PBE predicts that HfP<sub>2</sub>S<sub>6</sub> (space group Fdd2, orthorhombic) has a theoretical smallest direct gap of 2.338 eV.
rigid-ion Morse (force field) gives antifluorite Li<sub>2</sub>O (at p = 1.5 GPa) a volume of 8 Å³/atom. Experimentally, Li2O (Fm-3m) at ambient pressure has a volume of 8.19 Å³/atom (diffraction).